First-principles data

Formula & Space group & System & Functional & Remark & Result & measured \\
\hline
orthorhombic gadolinium aluminate & - & - & revPBE+D3 & - & spin moment at the Gd site 6.80 Bohr magnetons & ordered moment 6.1 μB (for Gd, below 0.83 of the Néel temperature, neutron diffraction) \\
AgTe & Pnma & on the r2SCAN+rVV10 structure & B3LYP & - & theoretical E$_g$^dir 1.21 eV & band gap 0.73 eV (orthorhombic) \\
pyrochlore ytterbium titanate & - & - & vdW-DF-cx & - & magnetic moment per atom 0.2 μB/atom & - \\
rock-salt strontium oxide & - & - & r2SCAN & without LO-TO splitting & top zone-centre optical mode 214 cm⁻¹ & highest zone-centre phonon 224.2 cm⁻¹ (TO mode) \\
Ca$_4$LaO(BO$_3$)$_3$ (lanthanum calcium oxyborate) & Cm & - & r²SCANh & - & V/N 13 Å^3/atom & volume 13.01 Å³/atom (diffraction) \\
EuBiW$_2$O$_9$ & Pnma & - & BLYP & - & magnetic moment per atom 0.5 μB/atom & - \\
Ruddlesden-Popper Sr2TiO4 & I4/mmm & - & PBE0 & - & frequency of the highest optical mode at Γ with LO–TO splitting 730 cm⁻¹ & - \\
rock-salt lanthanum monosulfide & Fm-3m & - & r²SCANh & without LO-TO splitting & top zone-centre optical mode 262 cm⁻¹ & - \\
eulytine-type bismuth germanate & - & - & vdW-DF2 & - & lattice parameter along the a axis 10.861 Å & a = 10.52 Å \\
hübnerite (manganese tungstate) & - & - & r²SCAN, corrected for spin-orbit coupling & - & ΔE$_f$ -2.3 eV atom⁻¹ & formation enthalpy -1305 kJ/mol (powder, 298.15 K) \\
skutterudite cobalt triantimonide & - & - & HSE06, corrected for spin-orbit coupling & - & theoretical E$_g$^dir 0.75 eV & band gap 0.23 eV (skutterudite) \\
scheelite-type BaWO4 & I41/a & on the r2SCAN structure & LC-ωPBE & - & theoretical electronic band gap 12.0 eV & - \\